When Pb2 S1 Te1 [P4/mmm, no. 123] (1 GPa) is calculated with GGA-PBEsol, the mean atomic volume is 29.3 Å³ per atom.
When Ge1 O4 Si1 [P2₁, no. 4] (biaxially strained by -0.75% in the (001) plane) is calculated with PET-OMat-S+D3(BJ) (machine-learned potential), the mean atomic volume is 14.0 Å³ per atom.
When Cl3 Cu1 Li2 [P3̄m1, no. 164] is calculated with GGA-PBEsol, the directional harmonic mean hole mass ⟨1/mh*⟩⁻¹ is 2.484 m₀.
We ran GGA-PBE on Cd2 Mg3 O5 [Immm, no. 71] ((001)-plane biaxial strain: +3%, cell clamped out of plane) and found that its computed lowest direct bandgap is 1.723 eV.
We ran r²SCAN+D3(BJ) on B5 In1 N6 [P6̄2m, no. 189] (remark: doubtful) and found that its directional harmonic mean hole mass ⟨1/mh*⟩⁻¹ is 0.732 m₀.
We ran WC on a sheet of Mo2 Se1 Te3 (remark: doubtful) and found that its electron affinity (EA) is 3.97 eV.
We ran GGA-PBEsol on In1 N2 Sc1 [P3m1, no. 156] and found that its effective mass of electrons is 0.20 m₀.
When Mg3 O8 Zn5 [Pm, no. 6] (-1% strain applied along the [001] axis) is calculated with MACE-MPA-0 (machine-learned potential), the mean atomic volume is 12.3 Å³ per atom.
When Al2 S1 Se1 [P6̄m2, no. 187] is calculated with PBE+D3 (remark: without LO-TO splitting), the highest-frequency Γ mode without LO–TO splitting is 477 cm-1.
We ran GFN1-xTB (tight binding) on Al2 Ga1 In1 P4 [R3m, no. 160] (biaxially strained by -3% in the (0001) plane) (remark: without LO-TO splitting) and found that its highest-frequency Γ mode without LO–TO splitting is 419 cm-1.
When CuCrSnS4 [Imma] (+1.5% shear strain between [100] and [001]) is calculated with PET-OMat-S (machine-learned potential), the energy relative to the unstrained structure is 0.691 meV atom⁻¹ and the shear stress is 0.738 GPa.
When In1 N4 Sc3 [P2₁/m, no. 11] (+1.5% strain applied along the [100] axis) is calculated with GGA-PBE, the computed energy band gap is 0.92 eV.
When B1 Hf4 In2 O1 [P3̄m1, no. 164] is calculated with PET-OMat-S (machine-learned potential), the GH is 52.33 GPa, the Hill-averaged Young's modulus is 134.9 GPa, the stiffness matrix element C11 is 160.6 GPa, the stiffness matrix element C12 is 65.48 GPa, the stiffness matrix element C13 is 80.29 GPa and the stiffness matrix element C33 is 193.1 GPa.
When C1 In1 Sc1 Ta1 [P3m1, no. 156] (P3m1 ordered phase, 17% dissimilar pairs) is calculated with PET-MAD-S 1.6 (machine-learned potential), the K0 is 108 GPa.
When Ba2 Hf1 O6 Zr1 [Fm3̄m, no. 225] (biaxially strained by -2% in the (001) plane) is calculated with SevenNet-l3i5 (machine-learned potential), the mean atomic volume is 14.7 Å³ per atom.
We ran GGA-PBEsol on Li2GeMoO6 [R-3] (at 6 GPa) and found that its mean atomic volume is 9.2 Å³ per atom.
As measured, MnO2 (P42/mnm) has an ordered moment of 2.34 μB (rutile, for Mn, neutron scattering). We ran vdW-DF on β-MnO₂ [P4₂/mnm, no. 136] (remark: not the ground state) and found that its largest single-site spin moment (m_max) is 2.737 μB.
When InGaAlN3 [P3m1] (+0.75% biaxial strain in the (0001) plane) is calculated with r²SCAN, the directional harmonic mean hole mass ⟨1/mh*⟩⁻¹ is 0.589 m₀.
When Hg1 Mn1 S1 Se1 [P3m1, no. 156] is calculated with GGA-PBE, the largest single-site spin moment (m_max) is 4.264 μB.
When Co6AgNi [P-6m2] is calculated with MACE-MPA-0 (machine-learned potential), the formation energy is 0.21 eV per atom.
When WGeSiO6 [P2] is calculated with SevenNet-0 (machine-learned potential), the wavenumber of the lowest-lying optical phonon at the Brillouin zone centre (negative if imaginary) is -88.00 cm-1.
We ran GGA-PBE on Hf3P2S3 [P-62m] and found that its a-axis length is 7.106 Å, its c lattice constant is 3.568 Å, its density ρ is 7.381 g/cc, its avg. NN distance rNN is 2.566 Å, its shortest Hf–X distance (X in the first shell) is 2.486 Å and its d_max from Hf to its first coordination shell is 2.808 Å.
We ran Tersoff (force field) on Ge5 Si3 [Cm, no. 8] (biaxially strained by +2% in the (001) plane) and found that its mean atomic volume is 22.2 Å³ per atom.
We ran SevenNet-l3i5 (machine-learned potential) on Ge1 V1 Zn2 [P4/mmm, no. 123] (remark: doubtful: it relaxed to a cell whose proportions differ from the given one's by over 8%) and found that its formation energy is -0.05 eV per atom.
We ran LDA on Mo2 Ta1 W1 [P2/m, no. 10] (remark: doubtful: it includes the strain energy of another functional's geometry) and found that its formation energy is -0.06 eV per atom.
When TiSn2SiO8 [Cmm2] is calculated with GGA-PBEsol, the mean atomic volume is 10.6 Å³ per atom.
We ran PBE+D4 on ZnSiO3 [Cm] (+2% biaxial strain in the (001) plane) and found that its computed lowest direct bandgap is 1.052 eV.
When Al2 Ga1 N4 Sc1 [Pm, no. 6] (biaxially strained by +1.5% in the (010) plane) is calculated with GGA-PBEsol, the mean atomic volume is 11.8 Å³ per atom.
When Ba2 O9 Sr1 Zr3 [Cmmm, no. 65] is calculated with rigid-ion Morse (force field), the GH is 102.5 GPa, the Hill-averaged Young's modulus is 258.7 GPa, the Voigt-Reuss-Hill Poisson ratio ν_VRH is 0.261, the longitudinal wave speed cL in a polycrystal is 7.337 km/s, the aggregate shear-wave velocity VS is 4.170 km/s and the ΘD (elastic) is 564.1 K.
When InAlSeTe [P3m1] (-0.8% biaxial strain in the (0001) plane) is calculated with LDA, the mean atomic volume is 28.8 Å³ per atom.
When S8 Sn3 Zr1 [R3̄m, no. 166] is calculated with PET-OMat-S (machine-learned potential), the formation energy is -0.63 eV per atom.
Measurements on unstrained Ag3 P1 S4 (Pmn21) find a volume of 21.32 Å³/atom (diffraction). When Ag3 P1 S4 [Pmn2₁, no. 31] (biaxially strained by +1.2% in the (001) plane) is calculated with SevenNet-0 (machine-learned potential), the mean atomic volume is 22.0 Å³ per atom.